Simulation summary

Q: What does rVV10 give for SnF3 [C2/m, no. 12] (remark: without LO-TO splitting)?
A: The highest Γ-point phonon frequency is 485 1/cm.

Q: What does PBEsol give for Cu2ZnSiS2Te2 [C2, no. 5] (under biaxial strain of -0.75% in the (001) plane)?
A: The lowest q = 0 optical phonon frequency ν_opt (minus sign if imaginary) is 62.95 1/cm.

Q: What does PBEsol give for NbMoGe4 [C2/m, no. 12]?
A: The density of states within about 0.2 eV of the Fermi energy is 0.312 states/eV per atom, the G_Hill is 130.9 GPa, the polycrystalline Young's modulus (Hill) is 311.3 GPa, the direction-averaged Drude plasma frequency is 3.961 eV, the direction-averaged ρλ is 17.76 10⁻¹⁶ Ω m² and the ν_VRH is 0.189.

Q: What does WC give for Rb2ScCl5 [P4/mmm, no. 123]?
A: The mean atomic volume is 32.1 A^3/atom.

Task: estimate the PBEsol+D3 result for InAl4P5 [I-4].
Answer: formation energy -0.51 eV/atom

Task: estimate the PBEsol result for Zn6SeO5 [P31m, no. 157].
Answer: Γ-point frequency of the computational cell's topmost phonon branch 514.1 1/cm and mixing energy relative to ZnO and ZnSe in the P63mc structure 58.60 meV atom⁻¹

Task: estimate the r²SCAN result for ZrMo2O8 [Pmn2_1, no. 31] (remark: without LO-TO splitting).
Answer: highest Γ-point phonon frequency 1015 1/cm

Q: What does r²SCAN give for BaNb2O6 [C2/m]?
A: The average nearest-neighbor distance at the 6-coordinate Ba site is 2.667 Å.

Q: What does PET-OMat-S (machine-learned potential) give for CaPtGaAl2 [I4mm, no. 107]?
A: The C44 is 38.50 GPa, the ν_VRH is 0.321, the longitudinal wave speed cL in a polycrystal is 4.504 km/s, the polycrystalline transverse sound velocity is 2.314 km/s and the elastic Debye temperature θD is 286.4 K.

Task: estimate the HLE17 result for KGaSnSeS3 [P1, no. 1] (remark: doubtful).
Answer: reciprocal of the direction-averaged inverse hole effective mass 1.726 m0

Q: What does HSE06 give for TiTa2B4 [Immm, no. 71]?
A: The mean atomic volume is 10.0 A^3/atom.

Measurements on AlN (F-43m) find a smallest direct gap of 5.93 eV (film, spectroscopic ellipsometry).
Task: estimate the TASK result for AlN [R3m, no. 160] ([0001] axis strained uniaxially by +0.8%).
Answer: calculated minimum direct band gap 5.900 eV